Simulation summary

Crystal, Symmetry, System, Method, Remark, Result, experimental value
HfNbTi3C5, I4mm, "(110) surface, 6.6 Å film", SevenNet-0 (machine-learned potential), -, surface energy 1.7 J m-2, -
GaAl7As8, Pmm2, -, DFT (r2SCAN), -, calculated bandgap 1.8 eV, -
WMo2Si6, Fmmm, "(010) surface, 7.8 Å film", WC, doubtful: it includes the strain energy of another functional's geometry, surface energy 2.5 J m-2, -
Ag2GeS2Se, Cmc21, -, PET-OMat-S (machine-learned potential), -, lowest Γ-point phonon frequency excluding acoustic modes (imaginary reported as negative) 28.63 cm-1, -
RuAg2Zn5, C2/m, -, vdW-DF-cx, doubtful, N(E) within ~0.4 eV of EF 0.369 states/eV per atom, -
ZrPt6Cu, #123, "neutral antisite Pt on the Zr sublattice, 32-atom supercell, elemental reference states", DFT-PBEsol, -, formation energy 4.6 eV, -
In6GaNAs6, P1, -, hybrid DFT (HSE06), -, calculated gap between the highest occupied and lowest unoccupied levels 0.028 eV, -
La5B2N4O2, #2, "F at the O position, 1 out of 4", vdW-DF-C09, doubtful: it includes the strain energy of another functional's geometry, substitution energy 0.7 eV, -
(0 0 1)-oriented AgZn4 surface, #12, film thickness 16.5 Å, DFT-PBEsol, -, calculated bandgap 0.0 eV, -
Hf3Zr3CN5, #25, "neutral O interstitial defect, 24 atoms per supercell", BEEF-vdW, -, N(E) within ~0.4 eV of EF 0.248 states/eV per atom, -
MnPd14Ag, #123, "neutral Pd-site vacancy (site 3 of 5), 32-atom supercell, elemental reference states", PET-OMat-S (machine-learned potential), -, formation energy 1.2 eV, -
Ba2Au3, R-3m, -, DFT (r2SCAN), -, N(E) within ~0.2 eV of EF 0.537 states/eV per atom, -
Mg6IrPd2, P-3m1, -, SCAN+rVV10, -, E_f -0.5 eV atom⁻¹, -
(1 1 0)-oriented MgLa2O4 surface, #64, film thickness 7.5 Å, DFT-PBEsol, -, electron affinity χ 1.5 eV, -
Pd6Ge2Sb, P-62m, "(10-10) surface, 18.5 Å film", DFT (r2SCAN), -, surface energy 1.3 J m-2, -
Ga4Al2AsSb5, C2, -, hybrid DFT (HSE06), -, cell volume per atom 28 A^3/atom, -
Cd4ZnS4Te, #119, -, r2SCAN+SOC, -, calculated bandgap 0.8 eV, -
GeSe, #166, "two-dimensional (2D) nanosheet, N = 4 layers", hybrid DFT (HSE06), -, electron affinity χ 3.9 eV, GeSe (Pnma): electron affinity 4.27 eV (ionisation energy less the band gap)
Co3Cu4Ni, #6, -, SevenNet-l3i5 (machine-learned potential), -, Hill shear modulus 68.12 GPa; polycrystalline Young's modulus (Hill) 183.3 GPa; largest normal-mode wavenumber at the simulation cell's Brillouin-zone center 283.6 cm-1; mixing energy relative to Co3Ni5 and Co3Cu5 in the P2/m structure -0.963 meV per atom; Poisson's ratio νH in the Hill approximation 0.345; longitudinal wave speed cL in a polycrystal 5.661 km s⁻¹, -
(1 0 0)-oriented Pt8Sb surface, #139, film thickness 8.4 Å, DFT (r2SCAN), -, N(E) within ~0.2 eV of EF 1.101 states/eV per atom, -
ZrCr2Al4, #139, -, SevenNet-l3i5 (machine-learned potential), -, E_f -0.3 eV atom⁻¹, -
(1 1 0)-oriented VRhNiZn surface, #99, film thickness 7.7 Å, hybrid DFT (HSE06), -, WF 4.8 eV, -
(1 0 0)-oriented Nb6WPt surface, #139, film thickness 6.9 Å, PET-OMAD-S (machine-learned potential), -, surface energy 2.3 J m-2, -
VGaO2, #166, -, PET-MAD-S 1.6 (machine-learned potential), -, lowest Γ-point phonon frequency excluding acoustic modes (imaginary reported as negative) 124.2 cm-1, -
La2Ir5B4, Fmmm, "neutral Ir vacancy (site 1 of 3), 33-atom cell, from the pure elements", DFT (r2SCAN), -, formation energy 3.7 eV, -
(1 0 0)-oriented HfRhNiZn surface, #119, film thickness 10.1 Å, DFT (r2SCAN), -, mean nearest-neighbour (NN) spacing 2.608 angstrom; vertical distance between the film's topmost and bottommost nuclei 8.417 angstrom; shortest interatomic contact 2.527 angstrom, -
HfZrMoN3, #186, "neutral antisite Mo on the Zr sublattice, 48-atom supercell, elemental reference states", DFT-PBEsol, -, formation energy 2.6 eV, -
Ca2IrZn6, P-3m1, -, PET-OMat-S (machine-learned potential), -, Hill shear modulus 22.87 GPa; polycrystalline Young's modulus (Hill) 61.33 GPa; second-order elastic constant C11 97.29 GPa; second-order elastic constant C12 35.81 GPa; second-order elastic constant C13 55.83 GPa; second-order elastic constant C33 90.30 GPa, -
V, Pm-3n, "(001) surface, 6.5 Å film", DFT (r2SCAN), -, surface energy 2.9 J m-2, "V (bcc, Im-3m): mean surface energy 2.5 J/m²"
Ti6GeSi2, P31m, "Mn substituting for Ti (11-fold site), 1 in 18", r2SCAN+rVV10, -, N(E) within ~0.4 eV of EF 0.636 states/eV per atom; spin polarisation near the Fermi level 10.25 %; net magnetic moment of the simulation cell (spin only) 1.871 Bohr magnetons; largest on-site spin moment 3.566 Bohr magnetons, -
Sr2PdO4, #55, -, DFT-PBEsol, without LO-TO splitting, maximum zone-center phonon frequency (no LO-TO splitting) 561 cm-1, -
Cs2ZrCl4Br2, #12, -, DFT (LDA), doubtful, directional harmonic mean hole mass ⟨1/mh*⟩⁻¹ 3.087 m0, -